Calculated properties

We ran r²SCAN+U on orthorhombic bixbyite Mn2O3 and found that its bulk modulus B_0 is 175 GPa. Experiment gives Mn2O3 (phase not stated) a bulk modulus of 169.1 GPa.
When BOs [P-6m2] is calculated with r2SCAN meta-GGA, the bulk modulus B_0 is 374 GPa. In experiments on it, the bulk modulus is 431 GPa (powder).
When In3NbTi4 [P4/mmm] is calculated with r2SCAN meta-GGA, the bulk modulus B_0 is 116 GPa.
We ran r2SCAN meta-GGA on Pd8Pu [I4/mmm] and found that its bulk modulus B_0 is 165 GPa.
We ran r²SCAN+rVV10 on As4Se3 [R-3m] and found that its bulk modulus B_0 is 39 GPa.
When Al6O11Sr2 [Pnnm] is calculated with r2SCAN meta-GGA, the bulk modulus B_0 is 123 GPa.
We ran r²SCAN+U+rVV10 on Ni5O8 [R-3m] and found that its bulk modulus B_0 is 136 GPa.
When O3TlV [Pbcm] is calculated with r²SCAN+rVV10, the bulk modulus B_0 is 41 GPa.
We ran r²SCAN+U on Li7Mn16O32 [P1] and found that its bulk modulus B_0 is 125 GPa.
We ran r2SCAN meta-GGA on Al24CrGa7N32 [Cm] and found that its bulk modulus B_0 is 207 GPa.
When As3BiGa4 [P-43m] is calculated with r²SCAN+rVV10, the bulk modulus B_0 is 64 GPa.
When Y7AlCr8Te8O48 [P-1] is calculated with r²SCAN+U, the bulk modulus B_0 is 164 GPa.